Computed values

Calculations on rhombohedral Li5Br4F (#166) with HSE06 hybrid DFT yield a cell volume per atom of 18 Å³ per atom.

Calculations on MoNi2 (Cmcm) with MACE-MPA-0 (machine-learned potential) yield a wavenumber of the lowest-lying optical phonon at the Brillouin zone centre (negative if imaginary) of 99.61 cm^-1.

With r2SCAN meta-GGA, we obtain for trigonal Al5GaPAs5 (#156) (+1.2% biaxial strain parallel to (0001)) a wavenumber of the lowest-lying optical phonon at the Brillouin zone centre (negative if imaginary) of 45.33 cm^-1, an ε_∞ (isotropic average) of 8.572 and a static refractive index n(0) averaged over directions of 2.928.

Calculations on SrGe2Cl6 (C2/m) with HSE06 hybrid DFT yield a calculated energy gap of 3.8 eV.

Calculations on tetragonal Sn2CaS3 (#139) (uniaxial ε_[100] = +1.5%, ε_⊥ = 0) with PET-OMAD-S (machine-learned potential) yield an elastic strain energy of 1.606 meV per atom and a uniaxial stress (tension positive) of 1.431 GPa.

Calculations on cubic AlCuPdRh (#216) (under 3 GPa) with DFT (PBEsol) yield a cell volume per atom of 13 Å³ per atom.

With DFT-LDA, we obtain for CuAu-ordered AlCuSe2 (#115) a cell volume per atom of 20 Å³ per atom. As measured, AlCuSe2 (I-42d) has a volume of 21.54 Å³/atom (diffraction).

Calculations on tetragonal AlGa3N4 (#121) (uniaxially strained by -1.5% along [001]) with r2SCAN meta-GGA yield an elastic strain energy of 1.467 meV per atom and a uniaxial stress (tension positive) of -2.593 GPa.